DFT results

AgSO₄ (silver(II) sulphate) [I-4] by revTPSS (remark: doubtful: a missing or small moment may come from starting with too little spin, or none) => calculated band gap E_g 0.0 eV
AuAg₄Zn₄ [I4/mmm] by DFT-HSE06 => calculated band gap E_g 0.0 eV
C9H5N [P-1], at 2 GPa by HSE06+D3(BJ) => calculated band gap E_g 3.7 eV
titanite-type CaGe₂O₅ [C2/c], ε_biax = +2.4% in the (100) plane by PBEsol+D3 => calculated band gap E_g 2.1 eV
Hf₃Ti₃CoSeS [P-6], (0001) biaxial strain, ε_∥ = +1.6%, ε_⊥ = 0 by HISS+SOC => calculated band gap E_g 0.0 eV
Y2ScIrIn3Sn2 [Amm2] by vdW-DF => calculated band gap E_g 0.0 eV
CdAuF₅ [P-1], ε_biax = -2.25% in the (001) plane by GW (G0W0 from HSE06) => calculated band gap E_g 6.7 eV
ZrGe₂SiO₈ [Cmmm] by LAK => calculated band gap E_g 3.2 eV
CdPd₅Zn₂ [P4₂/mmc] by TM => calculated band gap E_g 0.0 eV
Li₅SbO₅ [C2/m], lattice fixed to that of Li₅BiO₅ by DFT (LDA) => calculated band gap E_g 2.4 eV
CaNiPH [P6₃mc] by DFT-PBEsol => calculated band gap E_g 0.0 eV
CuAu-type NbIr, ε_biax = -2.4% in the (100) plane by DFT-PBEsol => calculated band gap E_g 0.0 eV; vs expt.: unstrained NbIr (phase not stated): band gap 0 eV (a metal, no gap)
SrTlO₆Br [P312], lattice fixed to that of SrTlO₆I by MN15-L => calculated band gap E_g 1.5 eV
CaF2 [Pnma] by evGW@r2SCAN => calculated band gap E_g 12.7 eV; vs expt.: CaF2 (Fm-3m): band gap 12.2 eV
C₆H₁₈B₃Cl₆N₃Ge₃ [R3c], lattice fixed to that of C₆H₁₈B₃Cl₆N₃Si₃ by DD-RSH-CAM => calculated band gap E_g 8.2 eV
Pb₃SnMgTe₅ [R3m], -3% [11-20] uniaxial strain by DFT (LDA) => calculated band gap E_g 0.4 eV
Ag₂BrI [P4/mmm], lattice fixed to that of Na₂BrI by DFT-r2SCAN => calculated band gap E_g 1.1 eV
TiNbNi2Cu2 [P-3m1], on the lattice of TiNbNi2Zn2 by DFT-r2SCAN => calculated band gap E_g 0.0 eV
Ta₄Co₇Ag [R-3m] by DFT-r2SCAN => calculated band gap E_g 0.0 eV
MnTiF₆ (manganese fluorotitanate) [Fm-3m], ε_biax = -1% in the (111) plane by DFT-HSE06 => calculated band gap E_g 3.6 eV
YNi₂Ga [P6₃/mmc], ε_biax = -4.5% in the (0001) plane by AM05 => calculated band gap E_g 0.0 eV
Ga₅AlN₃As₃ [P3m1], lattice fixed to that of In₅AlN₃As₃ by DFT-r2SCAN => calculated band gap E_g 0.0 eV
SrRu₂O₆ [P-31m], (11-20) biaxial strain, ε_∥ = +1.5%, ε_⊥ = 0 by N12 => calculated band gap E_g 0.0 eV; vs expt.: unstrained SrRu2O6 (P-31m): band gap 0.4 eV (single crystal, 10 K, Ru L3 RIXS)
ZrPtS₄ [C2/m] by GW (G0W0 from r2SCAN) => calculated band gap E_g 2.0 eV
HfAs₂ (hafnium diarsenide) [Pnma] by DFT (LDA) => calculated band gap E_g 0.0 eV
CrAu₃ [P6₃/mmc], AFM ↑↑↓↓ by DFT-r2SCAN => calculated band gap E_g 0.0 eV
BaCuSeF [P4/nmm] by PBE0 => calculated band gap E_g 3.2 eV; vs expt.: band gap 3.0 eV (P4/nmm, 298 K, bulk, undoped)
CrFe₃Te₄ [P-43m], (001) biaxial strain, ε_∥ = -3%, ε_⊥ = 0 by PBEsol+DMFT => calculated band gap E_g 0.0 eV
Zn₅In₂O₈ [I-4m2] by AM05 => calculated band gap E_g 0.3 eV; vs expt.: Zn5In2O8 (R-3m): optical gap 3.12 eV (film, optical absorption)
ScAuAg [P4/mmm] by DFT-HSE06 => calculated band gap E_g 0.0 eV
Mg₆Pd₂AlGa [Pmm2], +1% strain along the [010] axis, no transverse cell relaxation by DFT-HSE06 => calculated band gap E_g 0.0 eV
C₃H₅N₅ [P2₁/c], at 4 GPa by r2SCAN+D3(BJ) => calculated band gap E_g 3.5 eV